formula, symmetry, case, theory, remark, result, experimental value
RbCrTi₄O₁₀, "Cm, monoclinic", -, r2SCAN, -, net magnetization 0.19 Bohr magnetons per atom, -
AcAuZn, "P6₃/mmc, hexagonal", -, PBE, -, calculated density 10.51 g/cm^3; energy relative to competing phases -20 meV per atom; cohesive energy 3.27 eV atom⁻¹; density of states at the Fermi level 0.69 per eV per atom, -
TaCoGe, "Pnma, orthorhombic", -, PBE, -, enthalpy of formation -0.42 eV atom⁻¹, -
Cs₂Pt₃S₄, "Fmmm, orthorhombic", -, HSE06, -, theoretical VBM–CBM gap 2.68 eV, -
RbCoCrF₆, "F4̄3m, cubic", -, r2SCAN, -, calculated density 4.09 g/cm^3; cohesive energy 4.39 eV atom⁻¹, -
1T-VTe₂, "P3̄m1, trigonal", -, PBEsol, -, enthalpy of formation -0.31 eV atom⁻¹, -
AlSbF₆, "R3̄, rhombohedral", -, r2SCAN+rVV10, -, Sb s-orbital contribution to the top of the valence band 38 %, -
SrCdSb₂, "C2/m, monoclinic", -, r2SCAN+rVV10, -, calculated density 6.25 g/cm^3; energy relative to competing phases 2 meV per atom; cohesive energy 2.92 eV atom⁻¹; density of states at the Fermi level 0.05 per eV per atom, -
Sc6ReO12, R-3, -, r2SCAN, -, maximum atomic magnetic moment μ_max 0.44 μB; net magnetization 0.00 T; energy of the lowest non-ferromagnetic order relative to the ferromagnetic state 0.0 meV per magnetic atom, -
CsSbAs₂O₆, "P3̄m1, trigonal", -, HSE06, -, "theoretical smallest direct band-gap energy Eg,dir 3.86 eV", -
MnMo2O4, I41/amd, element: Mo, PBEsol+U+V (U and V by linear response), -, largest atomic magnetic moment from PBEsol+U+V 4.09 μB, -
MnPO₄, "Cmcm, orthorhombic", -, PBE, -, volume 11.2 Å3/atom, -
cubic K₂GeF₆, -, gap: G0W0, the Bethe-Salpeter equation (on r2SCAN's bands), -, lowest singlet exciton binding energy from the Bethe–Salpeter equation 2.805 eV; splitting between the lowest singlet and the lowest bright exciton 815 meV; total oscillator strength per unit volume of the lowest-energy bright exciton 5.71 per nm³; lowest bright exciton oscillator strength for optimally polarised light 5.7 per nm³; singlet–triplet energy gap ΔEST 373.3 meV, -
Ti₂CuAl₅, "P4/mmm, tetragonal", -, r2SCAN, -, theoretical VBM–CBM gap 0.00 eV, -
CuFe₂O₂F₄, "P4₂/mnm, tetragonal", -, r2SCAN, -, enthalpy of formation -1.99 eV atom⁻¹, -
Zr₅CuP₃, "P6₃/mcm, hexagonal", -, r2SCAN, -, net magnetization 0.00 Bohr magnetons per atom, -
GdMg₇, "Im3̄m, cubic", -, PBE, -, enthalpy of formation 0.00 eV atom⁻¹, -
ThPdSn, "R3m, rhombohedral", -, r2SCAN, -, net magnetization 0.00 Bohr magnetons per atom, -
BeCrO₄, "F4̄3m, cubic", -, r2SCAN+U, -, theoretical VBM–CBM gap 2.65 eV, -
Ti₂TeCl₄, "C2/c, monoclinic", -, r2SCAN+U+rVV10, -, volume 26.3 Å3/atom, -
Co2ZrPb, Fm-3m, -, r2SCAN, -, calculated density 10.80 g/cm^3; energy relative to competing phases 104 meV per atom; cohesive energy 4.59 eV atom⁻¹; density of states at the Fermi level 0.20 per eV per atom, -
KV₃O₆(SeO₃)₂, "P6₃, hexagonal", -, r2SCAN+rVV10, -, volume 13.5 Å3/atom, "volume = 13.91 Å³/atom (298 K, diffraction)"
K₂PbO₃, "Cmc2₁, orthorhombic", -, HSE06+D3, -, enthalpy of formation -1.29 eV atom⁻¹, -
ScAlO3 perovskite, Pnma, -, HSE06, -, "theoretical smallest direct band-gap energy Eg,dir 6.74 eV", -
FeSbO₄, "P2₁/c, monoclinic", -, r2SCAN+rVV10, -, enthalpy of formation -1.67 eV atom⁻¹, -
Cs2Ag2F9, C2/m, -, r2SCAN+rVV10, the magnetic order is undecided, maximum atomic magnetic moment μ_max 0.41 μB; net magnetization 0.05 T; energy of the lowest non-ferromagnetic order relative to the ferromagnetic state 0.0 meV per magnetic atom, -
Ru₄Pt₄Sb, "Cmmm, orthorhombic", -, r2SCAN, -, enthalpy of formation -0.09 eV atom⁻¹, -
NaY₂NbO₆, "P2₁/c, monoclinic", -, r2SCAN, -, net magnetization 0.00 Bohr magnetons per atom, -
LiMnPdSn, "F4̄3m, cubic", -, PBE, -, calculated density 7.39 g/cm^3; energy relative to competing phases 79 meV per atom; cohesive energy 3.44 eV atom⁻¹; density of states at the Fermi level 0.21 per eV per atom, -
Li9Fe5O14, C2/m, "double counting: following, kelvin: 600", "PBEsol+DMFT at 600 K, paramagnetic", -, "theoretical energy gap of the paramagnetic state from dynamical mean-field theory 0.0 eV; DMFT long-time local moment along one axis in the paramagnetic state, maximum over sites 4.6 μB; largest unscreened (instantaneous) local moment along one axis within DMFT 4.66 μB", -
LiSi₂N₃, "Cmc2₁, orthorhombic", -, AFQMC on cohesion (against r2SCAN), -, cohesive energy correction ΔE_coh from AFQMC 0.08 eV atom⁻¹, -
Pt8In2Al, P4/mmm, -, r2SCAN, -, enthalpy of formation -0.50 eV atom⁻¹, -